Calculated properties

PBEsol gives the neutral Vac_O defect (site 4 of 4) in Ba2SrCr2O8 (R3m, no. 160) (26-atom supercell, referenced to the pure elements) a formation energy of 4.56 eV.
PBEsol+DMFT predicts that a (10-11) slab of Mo2O3 (~10 Å thick) has a theoretical band gap of 0.00 eV.
r²SCAN predicts that the Al_Ga defect (site 2 of 5) in Y2PdGa7 (P-4m2, no. 115) (substituted fraction x = 1/28) has a density of states within about 0.4 eV of the Fermi level of 0.284 states/eV per atom.
r²SCAN predicts that the Ag_Zn defect in Mg2ZnO3 (P-3m1, no. 164) (substituted fraction x = 1/4) has a theoretical widest gap near the Fermi level of 1.791 eV and a theoretical gap between filled and empty levels of 0.487 eV.
PET-MAD-S 1.6 (machine-learned potential) predicts that WAlO4 (P2_1/c, no. 14) has a volume of 10.1 Å³/atom. In the lab, WAlO4 (C2/m) shows a volume of 9.78 Å³/atom (diffraction).
HSE06 predicts that the P_As defect in Ag3AsS4 (I-42m, no. 121) (substituted fraction x = 1/5) has a theoretical widest gap near the Fermi level of 1.667 eV and a theoretical gap between filled and empty levels of 1.667 eV.
PBEsol+DMFT predicts that C54 TiGe2 has a largest lasting moment of a d shell in the paramagnet of 0.106 μB, a largest instantaneous moment of a d shell of 1.639 μB and a mass enhancement of the quasiparticles of 1.116.
PBEsol gives a (100) slab of CaAuBi2 (I4/mmm, no. 139) (11.7 Å slab) a mean distance to the nearest neighbour of 3.034 Å, a distance between the film's outermost nuclei of 9.654 Å and a shortest distance between two atoms of 2.846 Å.
PBEsol+DMFT gives 3R-CuAlO2 a largest lasting moment of a d shell in the paramagnet of 0.006 μB and a largest instantaneous moment of a d shell of 0.365 μB.
HSE06 predicts that a (100) slab of ScB4 (P4/mbm, no. 127) (13.8 Å slab) (remark: doubtful: it includes the strain energy of another functional's geometry) has a surface energy of 2.64 J/m2.
mBEEF gives MoPt2SiGe2 (Pmc2_1, no. 26) (remark: doubtful: it includes the strain energy of another functional's geometry) a formation energy of -0.52 eV/atom.
r²SCAN gives Au substituting for Ni (site 2 of 3) in Y2Ni4Ge3Si (P-4m2) (1 in 16) a lattice constant a of 4.025 Å, a lattice constant c of 9.668 Å, a mean distance from the doped site to its 4 nearest neighbours of 2.544 Å and a change in volume per atom of 1.354 %.
HSE06 predicts that the neutral Ca_Mg defect in CaMgZn2Al2 (P-3m1, no. 164) (36-atom supercell, referenced to the pure elements) (remark: doubtful: it includes the strain energy of another functional's geometry) has a formation energy of -0.02 eV.
r2SCAN-L predicts that BaSrCuSi2O7 (P2_1, no. 4) has a largest spin moment on one atom of 0.658 μB.
PET-OMat-S (machine-learned potential) predicts that Pd2NiGe4 (R-3m, no. 166) has a formation energy of -0.25 eV/atom.
rev-vdW-DF2 gives As9Se4S2 (P-1, no. 2) (remark: doubtful: the cells may differ in a second way, such as a distortion that only some of them made, so their differences needn't come from the stated change) a density of states within about 0.4 eV of the Fermi level of 0.407 states/eV per atom and an energy of mixing from As3Se2 and As3S2 in the R-3m structure of 0.573 meV/atom.
PET-OMat-S (machine-learned potential) gives Co2Pt3Ni4 (C2/m, no. 12) a lowest optical phonon at the zone centre (negative if imaginary) of 103.4 cm⁻¹.
HSE06 gives K3RbAuBr2Cl (Pm, no. 6) a theoretical band gap of 3.81 eV.
PBEsol+DMFT predicts that the (11-20) surface of CoPtNi3 (R3m) (3.9 Å film) has a largest lasting moment of a d shell in the paramagnet of 1.614 μB, a largest instantaneous moment of a d shell of 1.884 μB and a mass enhancement of the quasiparticles of 3.719.
PBEsol gives CdMg2O3 (Cmc2_1, no. 36) a density of 4.446 g/cm³, a mean distance to the nearest neighbour of 2.008 Å, a lattice constant a of 3.398 Å, a lattice constant b of 18.18 Å, a lattice constant c of 5.055 Å and a mean distance from Mg to its 4 nearest neighbours of 1.984 Å.
r²SCAN gives the P_C defect in Ge3SiC (C2/m, no. 12) (substituted fraction x = 1/6) a lattice constant a of 12.07 Å, a lattice constant b of 3.778 Å, a lattice constant c of 9.103 Å, a mean distance from the doped site to its nearest neighbour of 1.839 Å and a change in volume per atom of 2.955 %.
PBEsol predicts that Pd8CuSi2 (Immm, no. 71) has a density of states within about 0.4 eV of the Fermi level of 0.510 states/eV per atom.
PET-OMAD-S (machine-learned potential) predicts that Ba3Sr3Sn2PbGe3 (C2, no. 5) has a formation energy of -0.63 eV/atom.
r2SCAN+D3(BJ) gives the S_O defect (site 4 of 4) in MgTi2O4 (R3m, no. 160) (substituted fraction x = 1/16) a density of states within about 0.4 eV of the Fermi level of 0.483 states/eV per atom.
HSEsol predicts that a (010) slab of MgCd3SSe3 (Cm, no. 8) (6.4 Å slab) (remark: doubtful: it includes the strain energy of another functional's geometry) has a surface energy of 0.41 J/m2.
PBEsol gives the Cu_Ag defect in AgAs2 (P2_1/c, no. 14) (substituted fraction x = 1/8) a theoretical widest gap near the Fermi level of 0.299 eV and a theoretical gap between filled and empty levels of 0.299 eV.
PBEsol predicts that the neutral Vac_N defect (site 5 of 8) in Y4Sc3InN8 (R3m, no. 160) (48 atoms/cell) has a theoretical widest gap near the Fermi level of 0.520 eV and a theoretical gap between filled and empty levels of 0.000 eV.
r²SCAN gives the Cl_Br defect (site 1 of 6) in RbGaBr6 (P1, no. 1) (dopant: Cl, 5.56%) a lattice constant a of 6.352 Å, a lattice constant b of 6.845 Å, a lattice constant c of 7.427 Å, a mean distance from the doped site to its nearest neighbour of 2.186 Å and a change in volume per atom of -0.814 %.
PBEsol predicts that Ta4Pt4Si3Ge (Cm, no. 8) has a bulk modulus of 213 GPa.
PBEsol predicts that the Fe_Ti defect in LT-TiPtGe (substituted fraction x = 1/8) has a net spin moment of the cell of 4 μB and a largest spin moment on one atom of 3.228 μB.
r²SCAN gives the Ta_Nb defect in A15 Nb3Si (substituted fraction x = 1/24) a density of states within about 0.4 eV of the Fermi level of 1.017 states/eV per atom.
MACE-MPA-0 (machine-learned potential) gives TiRh2Si (I4/mmm, no. 139) (remark: without LO-TO splitting) a highest zone-center phonon frequency of 293 cm-1.